Calculated properties

Formula	Symmetry	System	Functional	Remark	Result	expt.
chalcopyrite magnesium germanium diarsenide	-	-	revPBE0	-	computed largest E_g near the Fermi energy 2.145 eV; computed E_LUMO − E_HOMO 2.145 eV	-
beta-bismuth orthotantalate	-	S_O defect (site 3 of 8), 1 in 16	HSE	-	computed largest E_g near the Fermi energy 3.566 eV; computed E_LUMO − E_HOMO 3.566 eV	undoped BiTaO4 (P-1): band gap 3.06 eV (powder, UV-vis diffuse reflectance)
orthorhombic barium metatitanate	-	Cr_Ti defect, 1 in 8	HSE	doubtful	computed largest E_g near the Fermi energy 2.539 eV	undoped BaTiO3 (tetragonal perovskite): band gap 3.2 eV (approximate value)
Zn8S5Se3	R3m	neutral Se vacancy (site 3 of 3), 48-atom cell	MN15	-	computed largest E_g near the Fermi energy 3.744 eV; computed E_LUMO − E_HOMO 3.744 eV	-
Al₃As₂Sb	Pm	Mg_Al defect (site 4 of 6), 1 in 12	HSE	-	computed largest E_g near the Fermi energy 1.338 eV; computed E_LUMO − E_HOMO 0.000 eV	-
ordered In₀.₂Al₀.₈P₀.₈As₀.₂	Imm2	neutral V_P defect (site 2 of 4), 30-atom cell	HISS	doubtful	computed largest E_g near the Fermi energy 0.640 eV; computed E_LUMO − E_HOMO 0.640 eV	-
Mg₂AgAlTe₄	I-42m	As_Te defect, 1 in 20	r²SCAN	-	computed largest E_g near the Fermi energy 2.177 eV; computed E_LUMO − E_HOMO 0.000 eV	-
CsGaSe₂	C2/c	-	PBEsol0	-	computed largest E_g near the Fermi energy 4.036 eV; computed E_LUMO − E_HOMO 4.036 eV	-
In2Ga3As4Sb	Cm	-	r2SCAN+rVV10	-	computed largest E_g near the Fermi energy 0.332 eV; computed E_LUMO − E_HOMO 0.332 eV	-
orthorhombic germanium(II) selenide	-	-	B3LYP	-	computed largest E_g near the Fermi energy 2.027 eV; computed E_LUMO − E_HOMO 2.027 eV	band gap 1.08 eV (indirect)
CdZn₅S₅Se	Cm	neutral Sᵢ defect, 36-atom cell	HSE	-	computed largest E_g near the Fermi energy 2.433 eV; computed E_LUMO − E_HOMO 2.433 eV	-
ordered Sr₀.₇₅Ca₀.₂₅O	Pm-3m	P_O defect (next to 2 Ca and 4 Sr), 1 in 16	r2SCAN50	doubtful	computed largest E_g near the Fermi energy 4.109 eV	-
Na₄AgI₅	R-3m	K_Na defect (site 1 of 2), 1 in 16	DFT-LDA	-	computed largest E_g near the Fermi energy 2.299 eV; computed E_LUMO − E_HOMO 2.299 eV	-
K₂HN₃C₃O₃	Cmcm	-	B1WC	-	computed largest E_g near the Fermi energy 5.920 eV; computed E_LUMO − E_HOMO 5.920 eV	optical gap 4.94 eV (UV absorption cut-off edge)
Ga₃Al₃P₄As₂	Cm	neutral V_Ga defect (site 3 of 3), 36-atom cell	r2SCAN+D3(BJ)-ATM	doubtful: the moment doesn't fit the electron count, so bands are partly filled on this k-mesh	computed largest E_g near the Fermi energy 1.337 eV; computed E_LUMO − E_HOMO 0.000 eV	-
wadsleyite (dimagnesium silicate)	-	-	r²SCAN	-	computed largest E_g near the Fermi energy 5.591 eV; computed E_LUMO − E_HOMO 5.591 eV	Mg2SiO4 (forsterite, Pnma): band gap 8.7 eV (300 K, normal-incidence specular reflectance)